First-principles data

Crystal, Symmetry, Case, expt., Theory, Result
scheelite-type SrMoO4, -, -, -, DFT-PBEsol, m_e* 2.34 mₑ
cubic Hg4Te3S, P-43m, -, -, DFT-PBEsol, V/N 32 Å³/atom
CaF2, Fm-3m, -, "thermal conductivity = 9.7 W/(m K) (295 K, two-strip method)", DFT-PBEsol, lowest zone-center optical phonon frequency (negative if imaginary) 252.8 cm-1; orientation-averaged phonon thermal conductivity at 300 K 9.388 W m-1 K-1; orientation-averaged phonon thermal conductivity at 300 K for isotopically pure material 9.433 W m-1 K-1
zinc-blende InP, F-43m, "uniaxial [111] strain of +2%, laterally clamped", unstrained InP (F-43m): band gap = 1.42 eV, GW (G₀W₀@PBE), calculated direct band gap 1.007 eV
fluorite-type PtSn2, Fm-3m, -, -, DFT-PBEsol, elastic constant C44 23.80 GPa; Poisson's ratio (Voigt–Reuss–Hill average) 0.384; longitudinal sound velocity v_l (polycrystalline) 3.667 km s⁻¹; polycrystalline shear wave velocity 1.593 km s⁻¹; Debye temperature from elastic wave velocities 190.1 K
tetragonal WTa2Pt, P4/mmm, -, -, DFT-PBE, average DOS within approximately ±0.2 eV of the Fermi level 0.791 states/eV per atom; average band velocity magnitude at E_F 3.844 10⁵ m/s
tetragonal TiAgAl2, P4/mmm, -, -, MACE-MPA-0 (machine-learned potential), G_H 69.94 GPa; Young's modulus (Voigt–Reuss–Hill average) 175.4 GPa; elastic constant C11 188.6 GPa; elastic constant C12 72.70 GPa; elastic constant C13 93.53 GPa; elastic constant C33 171.9 GPa
wurtzite ZnS, -, from an initial WZ structure, "band gap = 3.91 eV (2H, 2 K, gap at Gamma)", GW (G₀W₀@PBE), calculated VBM–CBM gap 3.4 eV